Simulation summary

crystal; space group; case; theory; remark; result; observed
C3H6N8; P-1; +2% biaxial strain in the (001) plane; r²SCAN+D4; doubtful; mean electron effective mass 4.50 m_e; -
CO2; Pbcn; at 0.5 GPa; vdW-DF2; doubtful; hole mass (harmonic mean over directions) 2.879 m_e; -
wolframite-type MoNiO4; -; -; TASK; -; net magnetic moment 0.33 μB/atom; -
C12H11Cl3CoN6; #2; at 3 GPa; rVV10; -; volume 10.2 Å³/atom; C12H11Cl3CoN6 (P-1) at ambient pressure: volume = 11.87 Å³/atom (100 K, diffraction)